DFT results

HSEsol predicts that the (110) surface of Ag$_{2}$ClBr (#122) (10.6 Å film) has an electron affinity of 4.53 eV.
PBEsol gives NiCuO$_{2}$ (#98) a formation energy of -0.75 eV per atom.
MACE-MPA-0 (machine-learned potential) gives Pd$_{4}$Ca$_{3}$SrP$_{4}$ (#25) a shear modulus (Hill average) of 33.59 GPa, a Young's modulus (Hill average) of 87.68 GPa, a highest zone-centre vibration of the computed cell of 289.2 cm⁻¹, a Poisson's ratio (Hill average) of 0.305, a longitudinal speed of sound in a polycrystal of 4.840 km/s and a transverse speed of sound in a polycrystal of 2.562 km/s.
r2SCAN+SOC gives Ga$_{\mathrm{Ti}}$ in Ti$_{2}$CaO$_{4}$ (#63) (1 in 12) a density of states within about 0.4 eV of the Fermi level of 0.392 states/eV per atom.
LDA predicts that GaAl$_{3}$Sb$_{3}$As (#160) has a calculated band gap of 0.33 eV.
r2SCAN gives SnCo$_{2}$Mn (#123) a density of states within about 0.4 eV of the Fermi level of 0.733 states/eV per atom, a spin polarisation near the Fermi level of -11.47 % and a largest spin moment on one atom of 3.486 μB. When SnCo2Mn (L2_1, Fm-3m) is measured, the ordered moment is 3.6 μB (for Mn).
r2SCAN+SOC predicts that neutral Vac$_{\mathrm{Mg}}$ (site 2 of 3) in Au$_{4}$Mg$_{5}$Ge (#123) (40-atom cell, from the pure elements) (remark: doubtful: it includes the strain energy of another functional's geometry) has a formation energy of 1.74 eV.
HSE06 predicts that the (100) surface of ZrTa2WC4 (I-4m2) (11.2 Å film) has a calculated band gap of 0.00 eV.
r2SCAN predicts that S$_{\mathrm{P}}$ (site 2 of 5) in AlIn$_{6}$P$_{5}$Sb$_{2}$ (#160) (20% S) (remark: doubtful) has a net spin moment of the cell of 0.129 μB and a largest spin moment on one atom of 0.048 μB.
r2SCAN predicts that Zr substituting for Lu in LuCuPbSe3 (Cmcm) (1 in 6) has a lattice constant a of 3.995 Å, a lattice constant b of 13.55 Å, a lattice constant c of 10.37 Å, a mean distance from the doped site to its 6 nearest neighbours of 2.757 Å and a change in volume per atom of -0.666 %.
WC gives Pb$_{\mathrm{Ga}}$ in GaAu (#62) (1 in 16) a density of states within about 0.4 eV of the Fermi level of 0.288 states/eV per atom.
MS-PBEl predicts that Hg$_{\mathrm{Zn}}$ in ZnPdLa (#62) (1 in 8) has a density of states within about 0.4 eV of the Fermi level of 0.645 states/eV per atom.
HSE06 gives the (100) surface of melilite-type Y$_{2}$Be$_{2}$SiO$_{7}$ (3.6 Å film) a surface energy of 1.32 J/m².
PBEsol+DMFT gives FeGaCu$_{2}$S$_{4}$ (#5) a calculated band gap of 0.00 eV.
r2SCAN+SOC predicts that the (010) surface of CuNbTe$_{2}$ (#11) (7.5 Å film) has an electron affinity of 4.20 eV.
r2SCAN predicts that the (110) surface of CoY$_{3}$Te (#11) (10.4 Å film) has a mean distance to the nearest neighbour of 2.753 Å, a distance between the film's outermost nuclei of 9.856 Å and a shortest distance between two atoms of 2.280 Å.
HSE06 predicts that neutral F$_{\mathrm{i}}$ in AlGa$_{5}$N$_{6}$ (#25) (48-atom cell) has a calculated widest gap near the Fermi level of 3.235 eV and a calculated gap between filled and empty levels of 0.000 eV.
revTPSS gives BiPb$_{3}$Pt (#136) a density of states within about 0.4 eV of the Fermi level of 0.434 states/eV per atom.
PBEsol predicts that the (110) surface of Rh$_{2}$MnTi (#123) (8.7 Å film) has a work function of 4.63 eV.
HISS predicts that the (010) surface of Ag$_{4}$SiSe$_{4}$ (#8) (4.4 Å film) has a calculated smallest direct gap of 0.705 eV.
HSE06 predicts that chalcopyrite ZnSiAs2 (I-42d) has a calculated widest gap near the Fermi level of 1.828 eV and a calculated gap between filled and empty levels of 1.828 eV. When it is measured, the band gap is 1.7 eV.
PBEsol predicts that WPt2Cu (Cmmm) has a volume of 14.2 Å³ per atom.
N12 predicts that the (001) surface of SnGe2Si2 (C2/m) (11.0 Å film, hydrogen-capped) has an electron affinity of 3.51 eV.
PBEsol gives Co$_{\mathrm{Ni}}$ (next to 4 Fe and 8 Ni) in Ni$_{7}$Pt$_{2}$Fe$_{3}$ (#123) (1 in 28) a density of states within about 0.4 eV of the Fermi level of 0.912 states/eV per atom, a spin polarisation near the Fermi level of -54.51 %, a net spin moment of the cell of 57.96 μB and a largest spin moment on one atom of 3.004 μB.